According to r²SCAN+SOC, a (001)-oriented surface of Mg2Pd2Ga3 intermetallic in C2/m (18.6-Å-thick slab) has a computed band gap of 0.0 eV.
According to HSE06, a (001) thin film of calcium ruthenium oxide (CaRuO3) (thickness ≈ 8 Å, Se substituted for the outermost O) has a computed band gap of 0.0 eV.
At the HSE06 level, a (100)-oriented surface of Hg4ZnSe2Te3 in Imm2 (4.4-Å-thick slab) shows a computed band gap of 1.7 eV.
At the HSE06 level, a (100)-oriented surface of europium carbide (EuC2) in I4/mmm (3.8-Å-thick slab) (remark: doubtful) shows a computed band gap of 0.9 eV.
At the PBEsol level, a (11-20)-oriented surface of yttrium scandium aluminum nitride (YScAl2N4) in R3m (7.8-Å-thick slab) shows a computed band gap of 1.0 eV.
At the optB88-vdW level, the (100) surface of marcasite FeS2 in Pnnm (11.0 Å film) shows a computed band gap of 0.0 eV.
According to HSE06, PtNi3 intermetallic in C2/m has a computed band gap of 0.0 eV.
At the M06-SX level, copper indium titanium selenide (Cu3InTiSe4) in P-43m shows a computed band gap of 2.3 eV.
According to HSE06, Au4InSb3O8 in R-3m has a computed band gap of 1.4 eV.
At the r²SCAN+SOC level, Sr3CaIr2Au2In8 in Cm shows a computed band gap of 0.0 eV.
According to HSE06, a (10-11)-oriented surface of Zr2N2Se in P6_3/mmc (12.2-Å-thick slab) has a computed band gap of 1.8 eV.
At the LDA level, SrAsH in P2_1/m shows a computed band gap of 0.5 eV.
At the r2SCAN level, a (10-11)-oriented surface of Rh3Sn4 intermetallic in R-3m (3.5-Å-thick slab) shows a computed band gap of 0.0 eV.
At the HSE06 level, a (001) thin film of WPd4 intermetallic (thickness ≈ 8 Å) shows a computed band gap of 0.0 eV.
At the r2SCAN level, a (110) thin film of Fe4PtNi intermetallic (thickness ≈ 8 Å, indices referred to the ordered cell, Co substituted for the outermost Fe) shows a computed band gap of 0.0 eV.
According to HSE06, AlGaS2Te in Cm has a computed band gap of 0.7 eV.
At the PBEsol level, a (100)-oriented surface of La3Zn2Ga intermetallic in Cmmm (7.8-Å-thick slab) shows a computed band gap of 0.0 eV.
At the GAM level, a (10-11)-oriented surface of TaPd3 intermetallic in P6_3/mmc (13.2-Å-thick slab) shows a computed band gap of 0.0 eV.
At the PBEsol+SOC level, a (100)-oriented surface of U2Ru2Sn intermetallic in P4/mbm (11.2-Å-thick slab) shows a computed band gap of 0.0 eV.
According to optB88-vdW, a (11-20)-oriented surface of barium palladium germanide (BaPd2Ge) in R-3m (13.1-Å-thick slab) has a computed band gap of 0.0 eV.
According to optPBE-vdW, a (10-10)-oriented surface of La6IrCo intermetallic in R-3 (7.8-Å-thick slab) has a computed band gap of 0.0 eV.
According to HSE06, the (100) surface of Hf2CrSi2 in P4/mbm (6.4 Å film) has a computed band gap of 0.0 eV.
According to HSE06, Sr6Cu5AgZn6 in P-6 has a computed band gap of 0.0 eV.
According to r2SCAN, ZrCr2Al4 in I4/mmm has a computed band gap of 0.0 eV.
According to HSE06, a (001)-oriented surface of barium tantalum nitride (Ba2TaN3) in C2/c (6.6-Å-thick slab) has a computed band gap of 2.5 eV.
According to PBEsol, a (001)-oriented surface of Ru2GeSi in P2_1 (9.5-Å-thick slab) has a computed band gap of 0.0 eV. When bulk RuSi0.5Ge0.5 (alloy, P213) is measured, the band gap is 0.2 eV (electrical transport).
According to PBEsol, a (100)-oriented surface of barium bismuth sulfide (Ba2Bi2S5) in C2/m (11.8-Å-thick slab) has a computed band gap of 1.3 eV.
At the PBEsol level, the (001) surface of Mg5Pt6Al in Immm (12.4 Å film) shows a computed band gap of 0.0 eV.
At the HSE06 level, OsRu2Pd4 intermetallic in C2/m shows a computed band gap of 0.0 eV.
At the PBEsol level, a (010)-oriented surface of Y2Rh2In intermetallic in Immm (5.8-Å-thick slab) shows a computed band gap of 0.0 eV.
According to HSE06, a (10-10)-oriented surface of Zr6GeBi2 in P-62m (13.2-Å-thick slab) has a computed band gap of 0.0 eV.
At the HSE06 level, InGa4As4Sb in Imm2 shows a computed band gap of 0.6 eV.